BaPtTeO6 (P312, No. 149) / r²SCAN (remark: doubtful) / hole mass (harmonic mean over directions): 3.966 m_e
LaCu2Si (R-3m), on the lattice of LaNi2Si / MACE-MPA-0 (machine-learned potential) (remark: without LO-TO splitting) / highest zone-center phonon frequency: 332 cm⁻¹
HfSeH2 (R-3m, No. 166) / PET-OMAD-S+D3(BJ) (machine-learned potential) (remark: without LO-TO splitting) / highest zone-center phonon frequency: 1386 cm⁻¹
ZrSnSe4 (C2/m, No. 12) / optB86b-vdW (remark: doubtful: it includes the strain energy of another functional's geometry) / formation energy: -0.81 eV per atom
CoNiGe4 (R-3m) / r²SCAN / lowest optical phonon at the zone centre (negative if imaginary): 77.78 cm⁻¹
BiSAt (P2_1/m, No. 11), uniaxial strain ∥ [100]: +4.5% / rVV10 / calculated smallest direct gap: 1.323 eV
MgNi2P2 (I4/mmm) / PET-OMat-S (machine-learned potential) (remark: without LO-TO splitting) / highest zone-center phonon frequency: 476 cm⁻¹
Pd2CuAl (I4/mmm, No. 139) / GAM / volume: 14.3 Å³ per atom
InGaAl3Sb5 (Imm2, No. 44) / r²SCAN (remark: doubtful) / mean electronic relative permittivity: 11.90 / long-wavelength refractive index (mean over directions): 3.450
CaGa2S2Se2 (Cccm, No. 66), at the lattice parameters of SrGa2S2Se2 / HSE12 / calculated band gap: 3.57 eV
Ni2AuSi (P4/mmm) / LDA / density of states within about 0.2 eV of the Fermi level: 0.706 states/eV per atom / mean Fermi velocity: 3.302 10⁵ m/s
ZrZn2Sb (I-4m2, No. 119) / r²SCAN / volume: 18.6 Å³ per atom
Mg2PtCu (Fm-3m, No. 225) / PET-MAD-S 1.6 (machine-learned potential) / shear modulus (Hill average): 27.21 GPa / Young's modulus (Hill average): 74.49 GPa / elastic constant C11: 166.1 GPa / elastic constant C12: 25.70 GPa / elastic constant C13: 91.17 GPa / elastic constant C33: 101.4 GPa
Ag2GeTe3 (Imm2, No. 44) / TPSS / density of states within about 0.2 eV of the Fermi level: 0.194 states/eV per atom
ruthenium oxide (P4_2/mnm, No. 136), (001) in-plane biaxial strain of -0.75% / mBEEF / volume: 10.3 Å³ per atom [experimental value: unstrained RuO2 (P42/mnm): volume 10.45 Å³/atom (diffraction)]
InGa2BPN3 (Cm, No. 8) / r²SCAN / volume: 12.6 Å³ per atom
AlB2N3 (Imm2), at 8 GPa / WC / calculated band gap: 2.98 eV
SrCu (R-3m) / r²SCAN+SOC / volume: 31.1 Å³ per atom
chromium diselenide (Pa-3, No. 205), at the lattice parameters of CrS2 / r²SCAN (remark: without LO-TO splitting) / highest zone-center phonon frequency: 349 cm⁻¹
InGaPSb (P3m1, No. 156) / GGA-PBEsol / volume: 26.9 Å³ per atom
cobalt monosilicide (R-3m, No. 166) / GAM / volume: 11.7 Å³ per atom
Sr3In2SnGe (Imm2) / r²SCAN / volume: 32.5 Å³ per atom
anti-NiAs-type niobium(III) nitride, uniaxial strain ∥ [1-100]: -1.5% / LDA / density of states within about 0.2 eV of the Fermi level: 0.205 states/eV per atom / mean Fermi velocity: 4.598 10⁵ m/s / energy relative to the unstrained cell: 3.851 meV/atom / uniaxial stress, positive in tension: -7.947 GPa
vanadium digermanide (I4/mmm, No. 139) / r²SCAN / formation energy: -0.08 eV per atom
ReAlPb (I4mm) / WC / volume: 17.5 Å³ per atom
ZnIr2S4 (Fd-3m, No. 227) / r²SCAN / mean electron effective mass: 0.34 electron masses
Mg2LiTlSe4 (Cm, No. 8) / HSE06 / calculated band gap: 1.37 eV
Ba2Y2O5 (C2/m), -3% uniaxial strain along [100] / r²SCAN / longest distance from Ba to its first shell of neighbours: 2.922 Å / mean transverse strain: 0.896 %
barium trisulfide (Aea2, No. 41) / DSH+SOC / calculated band gap: 2.93 eV [experimental value: BaS3 (P-421m): band gap 2.51 eV (nanostructure, diffuse reflectance)]
Pb2CdSnS4 (R-3m, No. 166), at the lattice parameters of Pb2CdSnSe4 / B3LYP / calculated band gap: 1.51 eV
Ta2V3Ni (R-3m, No. 166) / r²SCAN+rVV10 / volume: 14.2 Å³ per atom
lutetium orthoaluminate (P2_1/m, No. 11) / r²SCAN / volume: 13.0 Å³ per atom